Calculated properties

Q: What does DFT (r2SCAN) give for SnHg2Se2Te (Imm2) (remark: doubtful: it relaxed to a cell whose proportions differ from the given one's by over 8%)?
A: The volume is 31 Å³ per atom.

Task: estimate the DFT (r2SCAN) result for Rb2InLuS4 (P2/m).
Answer: volume 26 Å³ per atom

Q: What does hybrid DFT (HSE06) give for In3AlPAs3 (R3m, rhombohedral) (+1.5% strain applied along the [1-100] axis)?
A: The volume is 27 Å³ per atom.

Task: estimate the vdW-DF3-opt1 result for Ta2V2CN (P-3m1, trigonal).
Answer: volume 12 Å³ per atom

Q: What does HISS give for magnesium azide (Fddd, orthorhombic) (remark: doubtful: it relaxed to a cell whose proportions differ from the given one's by over 8%)?
A: The volume is 19 Å³ per atom.

Q: What does SevenNet-0 (machine-learned potential) give for InSnF5 (Immm, orthorhombic) (-1.5% biaxial strain parallel to (001))?
A: The volume is 20 Å³ per atom.

Q: What does DFT (r2SCAN) give for In2AlP3 (Cmc2_1, orthorhombic)?
A: The volume is 24 Å³ per atom.

Task: estimate the DFT (r2SCAN) result for germanium dioxide (Ima2, orthorhombic) (-2% strain applied along the [100] axis).
Answer: volume 19 Å³ per atom
In experiments on unstrained GeO2 (P42/mnm), the volume is 9.23 Å³/atom (diffraction).

Q: What does PET-OMat-S (machine-learned potential) give for Ga3In2As4Sb (Imm2, orthorhombic)?
A: The volume is 27 Å³ per atom.

Q: What does DFT-PBEsol give for Sr2OTe (P4/nmm)?
A: The volume is 26 Å³ per atom.

Task: estimate the DFT (r2SCAN) result for Cd4Zn2SeS3Te2 (C2, monoclinic) (-3% biaxial strain parallel to (001)).
Answer: volume 26 Å³ per atom

Task: estimate the vdW-DF result for Cd4HgSeTe4 (I-4m2, tetragonal).
Answer: volume 36 Å³ per atom

Task: estimate the optPBE-vdW result for TaAg2 (Cmcm, orthorhombic).
Answer: volume 18 Å³ per atom

Task: estimate the rVV10 result for TiClBr3 (Cc).
Answer: volume 28 Å³ per atom

Task: estimate the DFT (LDA) result for CdI2-type nickel dioxide (remark: doubtful: it relaxed to a cell whose proportions differ from the given one's by over 8%).
Answer: volume 9 Å³ per atom

Task: estimate the GFN1-xTB (tight binding) result for molybdenum trisulfide (Imma, orthorhombic) (-2% biaxial strain parallel to (001)).
Answer: volume 19 Å³ per atom

Task: estimate the r²SCAN+rVV10 result for 3R-tantalum diselenide (R3m, rhombohedral) (at 4 gigapascals).
Answer: volume 21 Å³ per atom
As measured, TaSe2 (P63/mmc) at ambient pressure has a volume of 21.75 Å³/atom (diffraction).

Task: estimate the HISS result for LaY3O6 (Cm, monoclinic).
Answer: volume 14 Å³ per atom

Q: What does GFN1-xTB (tight binding) give for 3R-tungsten disulfide (+2.4% strain applied along the [1-100] axis) (remark: doubtful: it relaxed to a cell whose proportions differ from the given one's by over 8%)?
A: The volume is 17 Å³ per atom.
Measurements on unstrained WS2 (R3m) find a volume of 17.74 Å³/atom (diffraction).

Q: What does DFT (r2SCAN) give for Cs2AgBiBr6 (Fm-3m) (at 6 GPa)?
A: The volume is 31 Å³ per atom.

Task: estimate the DFT-PBEsol result for rocksaline MgMoN2 (+2% biaxial strain parallel to (0001)).
Answer: volume 10 Å³ per atom
Experiment gives unstrained MgMoN2 (P63/mmc) a volume of 9.68 Å³/atom (298 K, diffraction).

Q: What does DFT (r2SCAN) give for Hf2AgCu (P4mm, tetragonal)?
A: The volume is 18 Å³ per atom.

Task: estimate the DFT-PBEsol result for BaTiNb2O8 (P-3m1, trigonal) (+3% strain applied along the [11-20] axis).
Answer: volume 17 Å³ per atom

Q: What does PET-MAD-S 1.6 (machine-learned potential) give for BaSrIn (F-43m)?
A: The volume is 49 Å³ per atom.

Q: What does HSE12s+SOC give for CaLaZr2O6 (R32, rhombohedral)?
A: The volume is 13 Å³ per atom.

Task: estimate the hybrid DFT (HSE06) result for LiZnSbO4 (I-4).
Answer: volume 14 Å³ per atom

Task: estimate the DFT (LDA) result for Hf3CN (R3m, rhombohedral).
Answer: volume 14 Å³ per atom

Q: What does DFT (r2SCAN) give for PtTe5 (P2/m, monoclinic)?
A: The volume is 30 Å³ per atom.

Q: What does HSE06+D3(BJ) give for Ga2Al2Te5S (Cm, monoclinic) (remark: doubtful: this method may have relaxed the cell to another structure than the given one)?
A: The volume is 26 Å³ per atom.

Q: What does rVV10 give for CrAsS4 (C2/m)?
A: The volume is 20 Å³ per atom.

Task: estimate the DFT (r2SCAN) result for BeCu2SnSe4 (I-4).
Answer: volume 22 Å³ per atom

Task: estimate the DFT-PBEsol result for SnGe2Pb2 (Imm2, orthorhombic).
Answer: volume 32 Å³ per atom